First-principles data

GGA-PBE predicts that TaNb2N3 (No. 164) has an a-axis length of 3.126 angstrom, a cell parameter along the c axis of 7.619 angstrom, a mass per unit volume of 10.53 g/cc and a mean distance to the closest neighbouring atom of 2.199 angstrom.

GGA-PBE gives rhombohedral barium titanate (under an applied pressure of 3 GPa) an a-axis length of 5.698 angstrom, a cell parameter along the c axis of 7.016 angstrom, a mass per unit volume of 5.888 g/cc, a mean distance to the closest neighbouring atom of 2.063 angstrom, a minimum first-shell distance around Ba of 2.787 angstrom and a maximum first-shell Ba–neighbour separation r_max of 2.934 angstrom. In experiments on BaTiO3 (P4mm) at ambient pressure, the density is 6.02 g/cm³ (300 K). In experiments on BaTiO3 (R3m) at ambient pressure, a = 5.656, c = 6.953 Å (diffraction).

GGA-PBE predicts that PtPdNi2Si4 (No. 6) ((001) in-plane biaxial strain of -1.2%) has an a-axis length of 5.343 angstrom, a lattice constant b of 3.407 angstrom, a cell parameter along the c axis of 5.949 angstrom, a mass per unit volume of 8.145 g/cc, a mean distance to the closest neighbouring atom of 2.339 angstrom and a minimum first-shell distance around Ni of 2.315 angstrom.

GGA-PBEsol predicts that RuNi3Ge4 (No. 6) (uniaxial [001] strain of +1.2%) has an a-axis length of 5.538 angstrom, a lattice constant b of 3.171 angstrom, a cell parameter along the c axis of 6.176 angstrom, a mass per unit volume of 8.690 g/cc, a mean distance to the closest neighbouring atom of 2.364 angstrom and a minimum first-shell distance around Ni of 2.330 angstrom.